[rVV10] C9H8INO2S (P-1): atomic volume = 12 A^3/atom; vs lab value: volume 12.69 Å³/atom (298 K, diffraction)
[HSE06+D3] C8H4N2Se2 (P21/c), with the lattice vectors of C8H4N2S2: calculated E_g = 3.6 eV